{"formula": "orthorhombic Sc₃Bi₂S", "sg": "Immm, #71", "xc": "SOGGA11", "mean atomic volume [Å^3/atom]": 24}
{"formula": "monoclinic BiSbGeO₅", "sg": "Cm, #8", "xc": "MACE-MPA-0 (machine-learned potential)", "mean atomic volume [Å^3/atom]": 15}
{"formula": "monoclinic TiNbRu₄Rh₂Al₄", "sg": "C2/m, #12", "xc": "rev-vdW-DF2", "mean atomic volume [Å^3/atom]": 14}
{"formula": "wolframite-type InVO₄", "case": "at p = 3 GPa", "xc": "r2SCAN", "mean atomic volume [Å^3/atom]": 11, "experimental value": "InVO4 (Cmcm) at ambient pressure: volume = 13.53 Å³/atom (diffraction)"}
{"formula": "cubic YAu₂Al", "sg": "Fm-3m, #225", "xc": "r2SCAN", "mean atomic volume [Å^3/atom]": 20}
{"formula": "rhombohedral Ga₅P₃As₂", "sg": "R3m, #160", "xc": "r2SCAN", "mean atomic volume [Å^3/atom]": 21}
{"formula": "tetragonal Pb₂C", "sg": "I-4m2, #119", "xc": "r2SCAN", "mean atomic volume [Å^3/atom]": 25}
{"formula": "tetragonal InGaAl₂P₄", "sg": "P-4m2, #115", "xc": "GFN1-xTB (tight binding)", "mean atomic volume [Å^3/atom]": 23}
{"formula": "BaCa2MgO", "sg": "P4/mmm", "xc": "OFR2", "mean atomic volume [Å^3/atom]": 27}
{"formula": "CdIn3Ga8", "sg": "P-4m2", "xc": "PBEsol", "mean atomic volume [Å^3/atom]": 20}
{"formula": "orthorhombic Si₄CGe₃", "sg": "Amm2, #38", "case": "at p = 12 GPa", "xc": "SevenNet-0 (machine-learned potential)", "remark": "doubtful: it relaxed to a cell whose proportions differ from the given one's by over 8%", "mean atomic volume [Å^3/atom]": 16}
{"formula": "cubic RuCu₃", "sg": "Pm-3m, #221", "xc": "SevenNet-0 (machine-learned potential)", "mean atomic volume [Å^3/atom]": 13}
{"formula": "monoclinic Mg₄Te₃S", "sg": "Cm, #8", "xc": "PET-MAD-S 1.6 (machine-learned potential)", "mean atomic volume [Å^3/atom]": 31}
{"formula": "Hf2Sn2O", "sg": "P4/mmm", "xc": "AM05", "mean atomic volume [Å^3/atom]": 19}
{"formula": "cubic Ca₂AuGa", "sg": "Fm-3m, #225", "xc": "HSE06", "mean atomic volume [Å^3/atom]": 25}
{"formula": "tetragonal YRu₂Ga₂C", "sg": "P4/mmm, #123", "xc": "HSE06", "mean atomic volume [Å^3/atom]": 15}
{"formula": "perovskite KZnF₃", "sg": "Pm-3m, #221", "xc": "LDA", "mean atomic volume [Å^3/atom]": 13, "experimental value": "volume = 13.29 Å³/atom (diffraction)"}
{"formula": "Lu2CCl2", "sg": "R-3m", "case": "at 4.5 GPa", "xc": "optB88-vdW", "mean atomic volume [Å^3/atom]": 19}
{"formula": "tetragonal MgAg₂SiS₄", "sg": "I-42m, #121", "xc": "vdW-DF2", "mean atomic volume [Å^3/atom]": 24}
{"formula": "tetragonal Cs₂KMoBrF₅", "sg": "I4mm, #107", "case": "biaxially strained by -3% in the (001) plane", "xc": "CHGNet 0.3.0+D3(BJ) (machine-learned potential)", "mean atomic volume [Å^3/atom]": 23}
{"formula": "trigonal LaZrPt₂Ge₂", "sg": "P-3m1, #164", "xc": "SevenNet-l3i5 (machine-learned potential)", "mean atomic volume [Å^3/atom]": 20}
{"formula": "trigonal Mg₂PbS₃", "sg": "P-3m1, #164", "xc": "r2SCAN", "mean atomic volume [Å^3/atom]": 20}
{"formula": "orthorhombic Tl₂H₂I₃Br", "sg": "Fmm2, #42", "xc": "r2SCAN", "mean atomic volume [Å^3/atom]": 33}
{"formula": "D1a WNi₄", "case": "uniaxial [100] strain of -2%", "xc": "r2SCAN", "mean atomic volume [Å^3/atom]": 11, "experimental value": "unstrained WNi4 (I4/m): volume = 11.67 Å³/atom (diffraction)"}
{"formula": "tetragonal Dy₂ScInO", "sg": "P4/mmm, #123", "xc": "PBEsol", "remark": "doubtful", "mean atomic volume [Å^3/atom]": 20}
{"formula": "rhombohedral Mg₂Zn₃Al", "sg": "R-3m, #166", "xc": "MACE-MPA-0 (machine-learned potential)", "mean atomic volume [Å^3/atom]": 17}
{"formula": "trigonal Hf₂TaSe₃Te₃", "sg": "P3m1, #156", "case": "biaxially strained by -4.5% in the (0001) plane", "xc": "HSE06+D3(BJ)", "mean atomic volume [Å^3/atom]": 23}
{"formula": "cubic Li₃Ga", "sg": "Fm-3m, #225", "case": "biaxially strained by -3.6% in the (110) plane", "xc": "PET-OMat-S (machine-learned potential)", "mean atomic volume [Å^3/atom]": 15}
{"formula": "orthorhombic Sc₂Fe₂Al", "sg": "Immm, #71", "xc": "PBEsol", "mean atomic volume [Å^3/atom]": 16}
{"formula": "hexagonal WSe₂", "sg": "P6₃mc, #186", "xc": "GFN1-xTB (tight binding)", "remark": "doubtful: it relaxed to a cell whose proportions differ from the given one's by over 8%", "mean atomic volume [Å^3/atom]": 19, "experimental value": "WSe2 (P63/mmc): volume = 20.15 Å³/atom (diffraction)"}
{"formula": "Li3TaSSe3", "sg": "R3m", "xc": "PBEsol", "mean atomic volume [Å^3/atom]": 29}
{"formula": "triclinic RbLi₂BiBr₃Cl₃", "sg": "P1, #1", "case": "biaxially strained by +1% in the (100) plane", "xc": "r2SCAN", "mean atomic volume [Å^3/atom]": 33}